Computed values

crystal	space group	measured	functional	remark	result
EuCd2P2	P-3m1	-	r²SCAN+rVV10	-	cohesive energy 3.19 eV per atom
monoclinic cupric oxide	-	volume = 10.13 Å³/atom (diffraction)	r²SCANh	it relaxed far from the starting structure	volume 10.7 Å³ per atom
BaGa4Se7	Pc	-	LDA	-	energy of formation -0.85 eV per atom
CuMnO2	C2/m	bulk modulus = 116 GPa (monoclinic distorted delafossite, powder, synchrotron XRD in diamond anvil cell)	PBE0	-	bulk modulus 122 GPa
inverse spinel cobalt gallate	Imma	-	B3LYP	-	calculated least direct gap 2.73 eV
CaC2-type potassium superoxide	-	volume = 18.16 Å³/atom (diffraction)	optB86b-vdW	-	volume 16.5 Å³ per atom
Mg3Al2Si3O12	Ia-3d	shear modulus = 90 GPa (garnet), Poisson's ratio = 0.28 (pyrope garnet), C11 = 296.2 GPa (pyrope, garnet, single crystal, 298 K), C12 = 117 GPa (pyrope, garnet, single crystal, 298 K)	LAK	-	isotropic shear modulus 91.3 GPa; isotropic Young's modulus 233 GPa; isotropic Poisson's ratio 0.277; elastic constant C11 300 GPa; elastic constant C12 111 GPa; elastic constant C13 111 GPa
D022 titanium trialuminide	-	formation enthalpy = -145.6 kJ/mol (300 K)	BEEF-vdW, with its ensemble's spread	-	energy of formation -0.41 eV per atom
pyrophanite (manganese titanate)	-	-	SCAN	in its own antiferromagnetic order	net moment 0.00 μB per atom
AlNb$_2$C MAX phase	P6$_3$/mmc	a = 3.107, c = 13.888 Å (polycrystal, aluminium-poor samples)	B3LYP	-	lattice constant a 3.153 Å; lattice constant c 13.846 Å
orthorhombic cesium lead bromide	Pnma	-	HSE06+D3	-	electronic permittivity 4.00
pyrite-type ruthenium disulfide	-	a = 5.6 Å (pyrite, 298 K, X-ray diffraction)	PBEsol	-	lattice constant a 5.582 Å